Computed values

[PBEsol] BeCd₂Te₃ in P3m1: volume = 30.0 Å³ per atom
[PET-OMAD-S (machine-learned potential)] Ti₃VC₄ in Pm3̄m: volume = 9.6 Å³ per atom
[PBEsol] YSc3O8 in Cm, +0.8% biaxial strain in the (010) plane: volume = 11.0 Å³ per atom
[HSE06] Hg₃In₃As₂PSe₃ in Cm, +3% isotropic strain within the (010) plane: volume = 29.5 Å³ per atom
[PET-OMAD-S (machine-learned potential)] aluminum monotelluride in Fm3̄m: volume = 24.1 Å³ per atom
[r²SCAN] VFeCoIn in F4̄3m (remark: not the ground state; doubtful): volume = 13.9 Å³ per atom
[HSE06] cadmium germanium phosphide chalcopyrite, -1% isotropic strain within the (110) plane: volume = 22.2 Å³ per atom [measured: unstrained CdGeP2 (I-42d): volume = 22.15 Å³/atom (diffraction)]
[r²SCAN] YScPd₂ in Fm3̄m: volume = 19.7 Å³ per atom
[r²SCAN] Mo₂SiC in Imm2: volume = 12.0 Å³ per atom
[PET-MAD-S 1.6 (machine-learned potential)] potassium nitrate in R32: volume = 17.1 Å³ per atom [measured: KNO3 (R3m): volume = 15.53 Å³/atom (298 K, diffraction)]
[MS0] Ca₂SnTe₃ in Immm: volume = 32.9 Å³ per atom
[MACE-MPA-0 (machine-learned potential)] rock salt indium monotelluride, +2.4% isotropic strain within the (111) plane: volume = 31.8 Å³ per atom [measured: unstrained InTe (Fm-3m): volume = 29.22 Å³/atom (diffraction)]
[HSE06] Ni₂CuAl₂ in P3m1: volume = 13.2 Å³ per atom
[WC] Ga₂AlN₂P in Imm2, +0.5% isotropic strain within the (100) plane: volume = 14.1 Å³ per atom
[HSE06] ordered Ba₀.₅Sr₀.₅Sn₀.₅Ge₀.₅ in Amm2: volume = 34.3 Å³ per atom
[HSEsol] CaZr₂TeO₈ in Cmmm, +3% isotropic strain within the (001) plane: volume = 13.0 Å³ per atom
[r²SCAN+D3(BJ)+SOC] Ta₃Ru in Immm: volume = 16.6 Å³ per atom
[r²SCAN] HfCuSn in P63mc: volume = 18.4 Å³ per atom
[HSE06] dinickel boride in I4/mcm, at 6 GPa: volume = 8.3 Å³ per atom [measured: Ni2B (I4/mcm) at ambient pressure: volume = 8.82 Å³/atom (diffraction)]
[r²SCAN] NaBeAs in P6₃/mmc: volume = 18.7 Å³ per atom [measured: volume = 18.85 Å³/atom (diffraction)]
[r²SCAN] TaNbIn in I4mm: volume = 19.2 Å³ per atom
[PET-OMAD-S (machine-learned potential)] AuAg₃ in P6₃/mmc: volume = 16.7 Å³ per atom
[AM05] KLaO2 in R-3m, at 7.5 GPa: volume = 16.8 Å³ per atom [measured: KLaO2 (R-3m) at ambient pressure: volume = 18.49 Å³/atom (diffraction)]
[HISS] TaNbRu in I4mm: volume = 16.3 Å³ per atom